Calculations on Ag2BaGeS4 [I-42m, #121] (+1% biaxial strain parallel to (001)) with DFT-PBE yield a harmonic average of the effective mass of holes over crystal directions of 0.539 mₑ, an energy relative to the unstrained structure of 1.131 meV/atom and an average of the two in-plane principal stresses (tension taken as positive) of 0.740 GPa.

Calculations on BiLi6NaO6 [R-3m, #166] with DFT-PBE yield a harmonic average of the effective mass of holes over crystal directions of 1.731 mₑ, an arithmetic mean of the Voigt and Reuss shear moduli of 26.34 GPa, an isotropic Young's modulus in the Voigt–Reuss–Hill (VRH) scheme of 71.37 GPa, a C11 of 122.3 GPa and a C12 of 68.25 GPa.

With PET-MAD-S 1.6 (machine-learned potential), we obtain for PbSnTe2 [P4/mmm, #123] (+0.75% uniaxial strain parallel to [100]) (remark: without LO-TO splitting) a highest optical phonon frequency at Γ of 68 cm⁻¹. Measurements on unstrained Pb0.5Sn0.5Te (alloy, cubic rocksalt, Fm-3m) find a highest zone-centre phonon of 29.04 cm⁻¹ (5 K, inelastic neutron scattering).

Calculations on GeSiW [I4mm, #107] (+1% biaxial strain parallel to (001)) with DFT-PBE yield a mean atomic volume of 14.8 Å3/atom.